Within BLYP, KTaO3 [Pm-3m] is found to have a volume of 13.4 Å³ per atom. As measured, it has a volume of 12.69 Å³/atom (298 K, diffraction).

Within DFT-LDA, trigonal MgCdHg$_2$S$_4$ [#156] (remark: doubtful: it includes the strain energy of another functional's geometry) is found to have a formation energy of -0.72 eV per atom.

orthorhombic CaIrIn [#62] was studied in r2SCAN+rVV10, where its formation energy equals -0.50 eV per atom.

orthorhombic Ir$_2$Ni [#69] was studied in GGA-PBEsol, where its lattice constant a equals 3.788 Å, its lattice constant b equals 3.789 Å, its lattice constant c equals 10.80 Å, its density equals 18.98 g/cm³ and its mean distance to the nearest neighbour equals 2.590 Å.

Within r²SCAN, rhombohedral Fe$_6$B$_3$N$_2$ [#166] (at 6 GPa) is found to have a density of states within about 0.4 eV of the Fermi level of 0.585 states/eV per atom, a spin polarisation near the Fermi level of -37.90 % and a largest spin moment on one atom of 2.784 μB.

Ga4InAs2Sb3 [Imm2] was studied in r²SCAN, where its density equals 5.489 g/cm³, its mean distance to the nearest neighbour equals 2.546 Å, its lattice constant a equals 4.262 Å, its lattice constant b equals 21.36 Å, its lattice constant c equals 6.039 Å and its mean distance from the In site to its 4 nearest neighbours equals 2.716 Å.

Within r²SCAN, orthorhombic SrCoF$_4$ [#63] is found to have a density of states within about 0.4 eV of the Fermi level of 0.421 states/eV per atom, a spin polarisation near the Fermi level of -100 % and a largest spin moment on one atom of 2.749 μB.

monoclinic Ca$_2$CoTeO$_6$ [#14] (spins ferromagnetic) was studied in GGA-PBEsol, where its formation energy equals -1.97 eV per atom.

Within r²SCAN, trigonal Nb$_6$C$_5$N [#162] (-0.5% biaxial strain in the (0001) plane) is found to have a strain normal to the (0001) plane of 0.301 %.

Within PET-OMat-S (machine-learned potential), tetragonal RbMnSe$_2$ [#119] is found to have a volume of 28.9 Å³ per atom.

trigonal La$_2$Y$_3$ScSe$_9$ [#156] was studied in GGA-PBEsol, where its hole mass (harmonic mean over directions) equals 0.350 m_e.

Within GGA-PBEsol, hexagonal TaNiGa [#189] is found to have a volume of 13.9 Å³ per atom.

YRu2AsP [I4mm] was studied in r²SCAN, where its volume equals 16.5 Å³ per atom.

fcc Au was studied in EAM (force field), where its volume equals 17.0 Å³ per atom. As measured, it has a volume of 16.88 Å³/atom (293 K, diffraction).

Within r²SCAN, HfTiO4 [P-4m2] (on the lattice of HfSnO4) is found to have a mean distance to the nearest neighbour of 1.993 Å and a mean distance from the Ti site to its 4 nearest neighbours of 1.972 Å.

monoclinic AlGaO$_3$ [#15] was studied in SCAN (remark: doubtful: it includes the strain energy of another functional's geometry), where its formation energy equals -2.76 eV per atom.

orthorhombic RaSr$_2$PdO$_5$ [#71] (+0.8% uniaxial strain along [010]) was studied in v2-sregTM, where its calculated band gap equals 0.00 eV.

orthorhombic RhCu$_6$ [#69] was studied in r²SCAN, where its calculated band gap equals 0.00 eV.

Within r²SCAN, alpha-Li$_3$N (+1% biaxial strain in the (0001) plane) (remark: doubtful: two programs disagree under PBEsol) is found to have a lowest optical phonon at the zone centre (negative if imaginary) of 42.94 cm⁻¹.

Within PET-OMat-S+D3(BJ) (machine-learned potential), monoclinic ScBi$_2$SeS$_3$Cl [#8] (remark: doubtful: it relaxed to a cell whose proportions differ from the given one's by over 8%) is found to have a volume of 23.0 Å³ per atom.

orthorhombic TbPtC$_2$ [#38] was studied in SevenNet-0 (machine-learned potential), where its bulk modulus equals 144 GPa.

monoclinic PbO$_2$ [#12] was studied in MACE-MPA-0 (machine-learned potential), where its formation energy equals -0.98 eV per atom. Experimentally, PbO2 (rutile, P42/mnm) has a formation enthalpy of -277 kJ/mol (298 K).

SbAlBr6 [C2/m] was studied in r2SCAN+D3(BJ), where its formation energy equals -1.17 eV per atom.

Within r²SCAN, tetragonal FeIn$_3$ [#136] (remark: doubtful: a missing or small moment may come from starting with too little spin, or none) is found to have an elastic constant C33 of 115.8 GPa and an elastic constant C44 of 61.92 GPa.

trigonal NiCuAl$_4$ [#156] (-2% biaxial strain in the (10-10) plane) was studied in SCAN+rVV10, where its calculated band gap equals 0.00 eV.

tetragonal EuCuSH [#129] was studied in GGA-PBEsol, where its formation energy equals -0.92 eV per atom.

orthorhombic Fe$_5$PdNi$_6$ [#65] (-4.5% uniaxial strain along [100]) was studied in vdW-DF2, where its density of states within about 0.4 eV of the Fermi level equals 0.983 states/eV per atom, its spin polarisation near the Fermi level equals -30.22 % and its largest spin moment on one atom equals 2.558 μB.

orthorhombic Mn$_3$AgAl$_4$ [#47] (on the lattice of Mn3CuAl4) was studied in GGA-PBEsol, where its mean distance to the nearest neighbour equals 2.483 Å and its mean distance from the Ag site to its 14 nearest neighbours equals 2.733 Å.

PtCu3Al [Imm2] (+3.38% shear strain between [001] and [100]) was studied in TM, where its density of states within about 0.2 eV of the Fermi level equals 0.313 states/eV per atom.

trigonal SnGeC$_{10}$ [#156] was studied in GFN1-xTB (tight binding), where its volume equals 8.6 Å³ per atom.

Within r²SCAN, CuScSeTe [R3m] is found to have a shear modulus (Hill average) of 10.21 GPa, a Young's modulus (Hill average) of 28.85 GPa, an elastic constant C11 of 83.91 GPa, an elastic constant C12 of 52.30 GPa and an elastic constant C13 of 40.71 GPa.

rhombohedral Ta$_3$In$_2$S$_6$ [#155] was studied in HSE (remark: doubtful: it relaxed to a cell whose proportions differ from the given one's by over 8%), where its density of states within about 0.4 eV of the Fermi level equals 0.207 states/eV per atom.